Calculated properties

InAlTe3 [Cc] | DFT-r2SCAN | magnetization M 0.00 μB per atom
La2Bi4O9 [C2] | DFT-r2SCAN | shear modulus G 30 GPa | Young's modulus of elasticity 81 GPa
In2SeS2 [I41md] | r2SCAN+rVV10 | mass per unit volume 4.10 g/cm³ | formation energy with respect to competing phases 70 meV atom⁻¹ | cohesion energy 3.50 eV/atom
Cu2CoSiO5 [C2/m] | r2SCAN+U | volume per atom 11.8 Å³ per atom
Rh2SnSb [Pmc2_1] | DFT-r2SCAN | magnetization M 0.00 μB per atom
ordered InSb0.5P0.5 [I-42d], temperature: 300 | Boltzmann equation in PET-MAD, on a structure that the potential relaxed and DFT didn't | isotropic average of the lattice thermal conductivity κl at room temperature from MLP-based BTE calculations 12.56 W/m-K | highest principal lattice thermal conductivity at room temperature from the Peierls–Boltzmann equation with a machine-learned force field 12.67 W/m-K | phonon thermal conductivity κph in the direction where it is lowest, from the Boltzmann equation with an ML potential at room temperature 12.34 W/m-K | lattice thermal conductivity anisotropy ratio κ_max/κ_min at room temperature (BTE, machine-learned potential) 1.03 | isotropic average of κl at room temperature in the absence of isotopic disorder (MLFF-based Boltzmann transport calculation) 12.61 W/m-K | average fractional linewidth Γ/ω at room temperature from the phonon BTE with an ML potential 0.62 %
ordered SrSe0.25S0.75 [C2/m] | r2SCAN+rVV10 | formation energy per atom -2.46 eV/atom
Na3Cd4 [Immm], (112) surface | r2SCAN+rVV10 | surface energy 0.34 J/m2
K3Hg4F12 [Pm] | r2SCAN+rVV10 | formation energy per atom -2.01 eV/atom
Y4Pt3Ga [Pmm2] | Eliashberg theory (on r2SCAN's linear response, with PBEsol's spin-orbit correction) | electron–phonon coupling constant times mean square phonon energy (r2SCAN, including any spin–orbit correction) 77 meV² | r2SCAN logarithmically averaged phonon energy ħω_log, with the spin-orbit coupling correction if any 10.9 meV
CdGaAlSe4 [I-4] | DFT-HSE06 | calculated bandgap energy 2.60 eV
Ca2SiSe4 [Pnma] | strained cells' levels (r2SCAN, without spin-orbit coupling) | valence-band deformation potential 1.3 eV
TiGeSb [P4/nmm] | the RPA on formation and cohesion (on r2SCAN's orbitals) (remark: from hcp Ti) | RPA-calculated E_form -0.46 eV/atom
MoNi8 [I4/mmm] | DFT-r2SCAN | volume per atom 10.9 Å³ per atom
Sr2MnGaO5 [Ima2] | DFT-r2SCAN | bulk elastic modulus 127 GPa
scheelite strontium tungstate [I4_1/a], temperature: 300 | DFT-HSE06 | component of the lattice thermal conductivity tensor along c at room temperature (DFT-HSE06, BTE) 2.50 W/m-K; vs measured: thermal conductivity 2.948 W/(m K) (along c, 303.15 K, laser flash diffusivity with DSC specific heat)